ZnIn₁₄Ga in Cmmm / r2SCAN meta-GGA / volume: 25 A^3/atom
CoS (cobaltous sulfide) in C2/m / r2SCAN+rVV10 / volume: 17 A^3/atom [expt.: CoS (P63/mmc): volume = 12.66 Å³/atom (diffraction)]
WMo2Mn5B2 in P4/mbm / r2SCAN meta-GGA / volume: 12 A^3/atom
EuRhIrSi₂ in I-4m2 / r2SCAN meta-GGA / volume: 17 A^3/atom
RaLuSi₄N₇ in P6₃mc / r2SCAN meta-GGA / volume: 12 A^3/atom
Sr₃H₅At in Cmcm / r2SCAN meta-GGA / volume: 19 A^3/atom
Ca₃Y₂ScSe₆ in C2/m / r2SCAN meta-GGA / volume: 24 A^3/atom
YCo₂Al in Pmma / r2SCAN meta-GGA / volume: 17 A^3/atom
RaCuCmS₃ in Cmcm / r2SCAN+rVV10 / volume: 24 A^3/atom
Ra₃CaPb₂O₆ in P-3m1 / r2SCAN meta-GGA / volume: 21 A^3/atom
ZrV₄Mo in F-43m / r2SCAN meta-GGA / volume: 15 A^3/atom
IrCu in P4/nmm / r2SCAN meta-GGA / volume: 13 A^3/atom
Li6FeF8 in Immm / r2SCAN+U / volume: 9 A^3/atom
Sr4NiZn3 in Pmm2 / r2SCAN meta-GGA / volume: 30 A^3/atom
CoNi₂AuN in P4/mmm / r2SCAN meta-GGA / volume: 11 A^3/atom
FeNi6Zn5 in Cmmm / r2SCAN meta-GGA / volume: 12 A^3/atom
V₃Mo₂Rh in P4/mmm / r2SCAN meta-GGA / volume: 14 A^3/atom
Sc₃Cu₈Ga in R3m / r2SCAN meta-GGA / volume: 14 A^3/atom
Cs2SrCeO4 in P2/m / r2SCAN meta-GGA / volume: 20 A^3/atom
C₂H₁₀Ce₂F₁₀N₂ in C2/c / r2SCAN+rVV10 / volume: 9 A^3/atom
RbMnPuCl₆ in P-31c / r2SCAN+U / volume: 33 A^3/atom
MgHgI2 in R-3m / r2SCAN+rVV10 / volume: 40 A^3/atom
Y6Pt2N in P21/c / r2SCAN meta-GGA / volume: 24 A^3/atom
Sr₂AgIn₄Ga₃ in P-4m2 / r2SCAN meta-GGA / volume: 25 A^3/atom
Ba3P2 in Ia-3 / r2SCAN+rVV10 / volume: 42 A^3/atom
Y₁₆Mg₃Rh₄Al in R3m / r2SCAN meta-GGA / volume: 27 A^3/atom
YZrCu₄ in P4/mmm / r2SCAN meta-GGA / volume: 16 A^3/atom
Ni₂PdSn in Fm-3m / r2SCAN meta-GGA / volume: 14 A^3/atom
ScFe2Pd9 in P4/mmm / r2SCAN meta-GGA / volume: 15 A^3/atom
Hf2MnFe3 in P63/mmc / r2SCAN meta-GGA / volume: 15 A^3/atom
YNbON₂ in P1 / r2SCAN meta-GGA / volume: 12 A^3/atom
Y₄BCl₆ in Pbam / r2SCAN+rVV10 / volume: 28 A^3/atom